r2SCAN run on LaPd3Si2 (C2/m) (remark: metallic, and in good metals electrons carry most of the heat) finished: K/G = 2.57, longitudinal sound velocity = 5.01 km s⁻¹, speed of sound (transverse waves) = 2.53 km s⁻¹, average speed of sound = 2.84 km s⁻¹, Debye temperature θD = 325 K, minimal lattice thermal conductivity (k_min) = 0.83 W/m·K
r2SCAN run on YRhSi2 (R-3m, no. 166) (remark: metallic, and in good metals electrons carry most of the heat) finished: K/G = 2.77, longitudinal sound velocity = 5.78 km s⁻¹, speed of sound (transverse waves) = 2.85 km s⁻¹, average speed of sound = 3.20 km s⁻¹, Debye temperature θD = 367 K, minimal lattice thermal conductivity (k_min) = 0.95 W/m·K
r2SCAN+rVV10 run on olivine-type Ca2GeS4 finished: K/G = 2.37, longitudinal sound velocity = 5.22 km s⁻¹, speed of sound (transverse waves) = 2.71 km s⁻¹, average speed of sound = 3.03 km s⁻¹, Debye temperature θD = 309 K, minimal lattice thermal conductivity (k_min) = 0.69 W/m·K
r2SCAN run on ZrTaNbIr (F-43m, no. 216) (remark: metallic, and in good metals electrons carry most of the heat) finished: K/G = 2.65, longitudinal sound velocity = 4.84 km s⁻¹, speed of sound (transverse waves) = 2.42 km s⁻¹, average speed of sound = 2.72 km s⁻¹, Debye temperature θD = 312 K, minimal lattice thermal conductivity (k_min) = 0.80 W/m·K
r2SCAN run on Zr6In2S (Fm-3m, no. 225) finished: K/G = 2.60, longitudinal sound velocity = 4.87 km s⁻¹, speed of sound (transverse waves) = 2.46 km s⁻¹, average speed of sound = 2.75 km s⁻¹, Debye temperature θD = 291 K, minimal lattice thermal conductivity (k_min) = 0.69 W/m·K
r2SCAN+rVV10 run on La3HfSb5 (P6_3/mcm, no. 193) (remark: metallic, and in good metals electrons carry most of the heat) finished: K/G = 1.75, longitudinal sound velocity = 3.85 km s⁻¹, speed of sound (transverse waves) = 2.19 km s⁻¹, average speed of sound = 2.43 km s⁻¹, Debye temperature θD = 238 K, minimal lattice thermal conductivity (k_min) = 0.49 W/m·K; vs experiment: Debye temperature = 232 K (calorimetric, relaxation calorimetry)
r2SCAN+U run on mullite-type YMn2O5 finished: K/G = 1.94, longitudinal sound velocity = 7.49 km s⁻¹, speed of sound (transverse waves) = 4.14 km s⁻¹, average speed of sound = 4.61 km s⁻¹, Debye temperature θD = 618 K, minimal lattice thermal conductivity (k_min) = 1.8 W/m·K
r2SCAN run on Sr3RuO6 (R-3) finished: K/G = 3.22, longitudinal sound velocity = 5.36 km s⁻¹, speed of sound (transverse waves) = 2.51 km s⁻¹, average speed of sound = 2.83 km s⁻¹, Debye temperature θD = 336 K, minimal lattice thermal conductivity (k_min) = 0.92 W/m·K